* B1 lithium chloride: PBE calculated smallest direct gap 6.285 eV; vs measured: band gap = 9.4 eV
* SrPbZrTiO6 (Pmm2), +1.5% uniaxial strain along [001]: PW91 calculated smallest direct gap 2.679 eV
* Al4P2AsSb (P-42m): B3PW91 calculated smallest direct gap 1.697 eV
* KLaTi2O6 (Amm2), +2% uniaxial strain along [001], other dimensions held: mBJ calculated smallest direct gap 3.479 eV
* SnGe4SeTe4 (R3m), -1.2% biaxial strain in the (0001) plane: rev-vdW-DF2 calculated smallest direct gap 0.534 eV
* Bi2Al2As3Br3, sheet: optB88-vdW calculated smallest direct gap 1.050 eV
* CuAu-ordered GaAlN2 (P-4m2), +1.5% shear strain between [110] and [001]: HSE06@PBE calculated smallest direct gap 4.160 eV
* TiSi5C6 (P3m1): HSE06 calculated smallest direct gap 2.043 eV
* InGaS2, sheet, -1.5% biaxial strain in its plane: r²SCAN calculated smallest direct gap 2.796 eV
* SiO2 (silica) (Ima2), +1.5% biaxial strain in the (001) plane, other dimensions held: PBE0@PBE calculated smallest direct gap 8.399 eV; vs measured: unstrained SiO2 (P42/mnm): optical gap = 8.75 eV (single crystal, 290 K, optical absorption threshold)
* GeSi7 (Amm2), +1% biaxial strain in the (100) plane: PBE0 calculated smallest direct gap 1.869 eV
* CsAgO (I4/mmm): HSE06@PBE calculated smallest direct gap 2.905 eV
* t-zirconia, -2.4% biaxial strain in the (110) plane: mBJ calculated smallest direct gap 4.932 eV; vs measured: ZrO2 (tetragonal, P42/nmc): smallest direct gap = 5.87 eV (film, nanostructure, 5 nm layers in Al2O3 nanolaminate, Al2O3 absorption subtracted, optical transmission and reflection)
* In2SeS (P-6m2): HSE06 calculated smallest direct gap 1.124 eV
* SrMg2As2 (P-3m1): GW (G0W0 from PBE) calculated smallest direct gap 2.146 eV
* SnSi4Ge5 (I-4), +0.8% uniaxial strain along [001]: r²SCAN calculated smallest direct gap 1.424 eV
* LuPO4 (P6222): PBE0 calculated smallest direct gap 7.934 eV; vs measured: LuPO4 (I41/amd): optical gap = 8.6 eV (host exciton creation energy)
* MgZnO2 (P3m1): r2SCAN+D4 calculated smallest direct gap 2.211 eV; vs measured: MgZnO2 (alloy, P63mc): band gap = 4.5 eV (film)
* berlinite-type gallium phosphate: PBE0@PBE calculated smallest direct gap 7.242 eV; vs measured: band gap = 7.1 eV
* Be2YN2Cl (P-6m2): PBE calculated smallest direct gap 1.662 eV
* Li2ClBr (R-3m): GW (G0W0 from PBE) calculated smallest direct gap 7.363 eV
* HfZrO4 (HZO) (P-4m2), +3% biaxial strain in the (001) plane, other dimensions held: HSE06@PBE calculated smallest direct gap 5.888 eV
* Al2PAs (R3m): PBE calculated smallest direct gap 2.104 eV
* WN2 (tungsten dinitride) (Fd-3m): HSE06@PBE calculated smallest direct gap 1.562 eV